Calculated properties

Crystal & Space group & System & experimental value & Functional & Remark & Result \\
\hline
Ca$_2$CN$_2$I$_2$ & C2/m & - & - & r²SCAN & - & volume 26.5 Å³/atom \\
GeSi2 & P-3m1 & at 0.5 GPa & - & r²SCAN & - & change in volume -0.552 % \\
ordered Mg$_{0.5}$Zn$_{0.5}$O & Pmmn & +3% biaxial strain in the (100) plane & Mg0.5Zn0.5O (alloy, P63mc): band gap = 4.5 eV (film) & HSE & - & calculated band gap 3.88 eV \\
CaCu$_2$AgZn$_2$ & P$\bar{3}$m1 & - & - & r²SCAN & - & volume 17.3 Å³/atom \\
CsPdO$_6$Br & P312 & - & - & DD-RSH-CAM & - & calculated band gap 4.84 eV \\
PdAuIn & Imma & - & - & r²SCAN & without LO-TO splitting & top optical phonon 213 cm-1 \\
TaGaAl$_2$ & I4/mmm & - & - & LDA & - & volume 15.1 Å³/atom \\
FeOsRhGe & F$\bar{4}$3m & - & - & HISS & - & density of states within about 0.2 eV of the Fermi level 0.225 states/eV per atom; spin polarisation near the Fermi level 41.44 %; largest spin moment on one atom 3.629 μB \\